First-principles data

| formula | space group | system | theory | remark | result | lab value |
|---|---|---|---|---|---|---|
| Al2MgN4Si | No. 31 | - | DD-RSH-CAM | - | calculated difference between the lowest direct and fundamental band gaps (E_dir − E_g) in DD-RSH-CAM 0.14 eV | - |
| O9Sr4Ta2 | No. 165 | - | G0W0 from r2SCAN (with r2SCAN's spin-orbit coupling added) | - | calculated minimum direct band gap (G0W0+SOC) 6.32 eV; calculated energy of the minimum direct gap above E_g in G₀W₀ with SO coupling 0.00 eV | - |
| BeO4SrZn2 | No. 121 | - | Boltzmann equation in r2SCAN | - | wave-like tunneling fraction of the lattice thermal conductivity at 300 K from the Boltzmann transport equation with r2SCAN 4.76 %; highest-to-lowest directional ratio of lattice thermal conductivity κ_l at 300 K obtained by solving the BTE with r2SCAN force constants 1.59; worst-direction phonon thermal conductivity k_ph at 300 K (Boltzmann transport, r2SCAN) 5.21 W/(m·K); mean phonon Γ/ω at 300 K (r2SCAN BTE) 1.96 %; isotropic average of the lattice thermal conductivity tensor at 300 K (Boltzmann transport, r2SCAN meta-GGA) 7.27 W/(m·K); mean phonon thermal conductivity κ_ph at 300 K and 20 nm grain size calculated with the r2SCAN functional 3.32 W/(m·K) | - |
| Be5Se2Te3 | No. 119 | - | r2SCAN with independent particles and HSE06's gap, where absorption reaches 1 per μm | 1.29 eV above the gap | absorption onset (α = 1 μm⁻¹) 3.93 eV | - |
| Sc2OsPb | P4/mmm | - | r2SCAN+rVV10 | - | formation enthalpy -0.5 eV atom⁻¹ | - |
| InRhSc4 | No. 216 | - | DFT (PBEsol) | - | total magnetic moment per atom 0.0 μB/atom | - |
| chalcopyrite magnesium germanium phosphide | - | - | r2SCAN meta-GGA | - | D_calc 2.99 g/cm^3; decomposition energy (negative if stable) 4 meV/atom; E_coh 3.49 eV atom⁻¹ | MgGeP2 (sphalerite, F-43m): density = 2.92 g/cm³ (298 K, X-ray) |
| YCrGeO5 | Pbam | - | r2SCAN+U | - | D_calc 5.52 g/cm^3; decomposition energy (negative if stable) -8 meV/atom | - |
| RbSc(SeO3)2 | P63mc | - | HSE06 hybrid DFT | - | calculated direct band gap 5.95 eV; bandgap calculated with spin–orbit coupling (SOC) 5.93 eV | optical gap = 4.9 eV (298 K, UV-vis diffuse reflectance) |
| NbPRh | No. 62 | - | r2SCAN meta-GGA | - | total magnetic moment per atom 0.0 μB/atom | - |
| NOTi4 | No. 109 | - | r2SCAN meta-GGA | - | D_calc 5.01 g/cm^3; decomposition energy (negative if stable) 23 meV/atom; E_coh 6.09 eV atom⁻¹; electronic density of states at the Fermi level N(E_F) 0.44 per eV per atom | - |
| Zn2Te3O8 | C2/c | - | perturbation theory (r2SCAN) | - | high-frequency dielectric constant used as input to AMSET 4.1 | - |
| InSb2Te4 | No. 166 | - | G0W0 from r2SCAN | - | τ_e at 2 eV (G₀W₀) 9.7 fs; inelastic mean free path of electrons at 2 eV from one-shot GW 6.3 nm; inelastic mean free path of electrons at 5 eV from one-shot GW 1.7 nm; hot-hole lifetime at 2 eV (G0W0) 8.5 fs; hole IMFP at 2 eV (G0W0) 4.7 nm | - |
| AgCuNd | No. 12 | - | r2SCAN meta-GGA | - | shear modulus 22 GPa; tensile modulus 61 GPa | - |
| Er2GaSe | No. 63 | - | Boltzmann equation in r2SCAN+rVV10 | - | wave-like tunneling fraction of the lattice thermal conductivity at 300 K from the Boltzmann transport equation with r2SCAN 2.00 %; mean phonon Γ/ω at 300 K (r2SCAN BTE) 0.90 % | - |
| Cu2NiTeO6 | I212121 | - | HSE06, on the structure from r2SCAN+U | - | high-frequency dielectric constant (HSE06) 4.33 | - |
| NaPt4Cd8 | I4/mmm | - | r2SCAN meta-GGA | - | shear modulus 36 GPa; tensile modulus 96 GPa | - |
| As2CdK4(10-17) surface | No. 166 | - | r2SCAN meta-GGA | perhaps lowered by a distortion | E_surf 0.3 J/m2 | - |
| chalcopyrite zinc germanium arsenide | - | wavelength: 940, thickness: 600, diameter: 5, bias: 1.2, gap: HSE06, bands: hse06, shift: 0.1 | HSE06, with r2SCAN's spin-orbit correction and a shift set by hand | with an input set by hand | calculated photodiode E_g 1.15 eV | - |
| LiNbO3-type ZnSnO3 | R3c | - | Boltzmann equation in the hybrid HSE06 | - | off-diagonal fraction κ_OD/κ_L at 300 K from phonon Boltzmann transport at the HSE06 level 5.49 %; κ_L anisotropy (max/min) at 300 K from the HSE06 phonon BTE 1.16; smallest eigenvalue of κ_lat (HSE06, phonon BTE, T = 300 K) 7.34 W/(m·K); average fractional linewidth Γ/ω at T = 300 K from the HSE06 phonon BTE 2.43 %; κ_l,avg (HSE06, T = 300 K) 7.7 W/(m·K) | - |
| Ge4LuZr | No. 38 | - | r2SCAN meta-GGA | - | total magnetic moment per atom 0.0 μB/atom | - |
| PdZnZr6 | No. 200 | - | DFT (PBEsol) | - | shear modulus 33 GPa; tensile modulus 90 GPa | - |
| BeCu2S4Sn | No. 121 | - | HSE06 hybrid DFT | - | electron complexity factor (HSE06) 1; smallest principal electron effective mass (HSE06) 0.23 m0; HSE06 electron effective mass along the heaviest direction 0.43 m0; min[E_CB2(k) − E_CB1(k)] for k near the CBM (HSE06) 1.3 eV; assured Fermi surface complexity factor for electrons from HSE06 1; assured conduction-band density of states effective mass at the HSE06 level 0.26 m0 | - |
| GaSbS3 | Cmc21 | - | HSE06+D3 | - | formation enthalpy -0.4 eV atom⁻¹ | - |